DFT results

formula; symmetry; method; atomic volume [Å³ per atom]; measured
Nb₄CoAg₂; Cmmm, orthorhombic; PET-OMat-S (machine-learned potential); 16.9; -
La₄Hf₂TiO₁₂; R3̄, rhombohedral; MACE-MPA-0 (machine-learned potential); 13.3; -
TiNb4Ge3; I4/mcm; PBEsol; 16.0; -
rhombohedral KO3I; R3m; SevenNet-0 (machine-learned potential); 18.8; KO3I (P1): volume = 17.78 Å³/atom (diffraction)
In₃Al₂P₂N₂As; Pm, monoclinic; r2SCAN; 19.5; -
FePt₃Ni₃; Cm, monoclinic; EAM (force field); 12.6; -
Y₂Sc₆AlGaN₁₀; C2, monoclinic; r2SCAN; 11.7; -
InGa₂AlP₂As₂; Fmm2, orthorhombic; r2SCAN; 22.8; -
MnFeCo₆Ni₆; P6̄, hexagonal; PBEsol; 10.5; -
Sr₂In₂Al; C2/m, monoclinic; PBEsol; 29.8; -
Sr₂Ir₂GaGe; P4mm, tetragonal; PBEsol; 22.7; -
Pt2NiAg; R-3m; EAM (force field); 14.1; -
MgNiSi; Pnma, orthorhombic; PBEsol; 14.0; -
Mg₂ScSn₃; Cmmm, orthorhombic; r2SCAN+D3(BJ)-ATM; 22.6; -
Rh₈Cu; I4/mmm, tetragonal; r2SCAN; 13.6; -
CsRbOsO4; I-4; HSE06; 27.8; -